With r2SCAN+D3(BJ), we obtain for SnSi$_{2}$C$_{3}$ (P3m1) a formation enthalpy of 0.14 eV/atom.
With DFT-LDA, we obtain for Sn₃ReS₈ (P6̄m2, no. 187) (remark: doubtful: it includes the strain energy of another functional's geometry) a formation enthalpy of -0.25 eV/atom.
Calculations on Sn4Se3Te (P4mm) with r2SCAN meta-GGA (remark: doubtful: it includes the strain energy of another functional's geometry) yield a formation enthalpy of -0.35 eV/atom.
Calculations on TaNbN$_{2}$ (Pmm2) with DFT-LDA yield a formation enthalpy of -1.58 eV/atom.
With MACE-MPA-0 (machine-learned potential), we obtain for CdSiSe$_{2}$ (P$\bar{6}$m2) (remark: doubtful: it includes the strain energy of another functional's geometry) a formation enthalpy of -0.07 eV/atom.
With GGA-PBE, we obtain for TaVC2 (P-6m2) a formation enthalpy of -0.39 eV/atom.
Calculations on In$_{6}$As$_{5}$Sb (P3m1) with DFT-LDA yield a formation enthalpy of -0.18 eV/atom.
Calculations on Rb$_{5}$SeCl$_{3}$ (P$\bar{6}$2m) with MACE-MPA-0+D3(BJ) (machine-learned potential) yield a formation enthalpy of -1.54 eV/atom.
Calculations on Pb$_{2}$ZrTaO$_{6}$ (P4/mmm) with r2SCAN meta-GGA (remark: doubtful: it includes the strain energy of another functional's geometry) yield a formation enthalpy of -2.48 eV/atom.
Calculations on ZrGeSiO$_{6}$ (P2) with GGA-PBE yield a formation enthalpy of -2.54 eV/atom.
In the lab, AlN (P63mc) shows a formation enthalpy of -318 kJ/mol (298 K, Kubaschewski thermochemical tables). Calculations on AlN (P$\bar{6}$m2) (atoms initially in the WC-type arrangement) with PET-MAD-S 1.6 (machine-learned potential) (remark: doubtful: it includes the strain energy of another functional's geometry) yield a formation enthalpy of -0.87 eV/atom.
Measurements on NbNi (phase not stated) find a formation enthalpy of -45.2 kJ/mol. Calculations on NbNi (R$\bar{3}$m) with GGA-PBEsol yield a formation enthalpy of 0.13 eV/atom.
Calculations on MnCoPt$_{6}$ (P4/mmm) with GGA-PBEsol yield a formation enthalpy of -0.17 eV/atom.
Calculations on Hf$_{8}$C$_{5}$ (R$\bar{3}$m) with GGA-PBEsol yield a formation enthalpy of -0.81 eV/atom.
Calculations on GeSnS4 (I-4) with GGA-PBEsol yield a formation enthalpy of -0.33 eV/atom.
With GGA-PBEsol, we obtain for CsLiNiF$_{6}$ (F$\bar{4}$3m) a formation enthalpy of -2.06 eV/atom.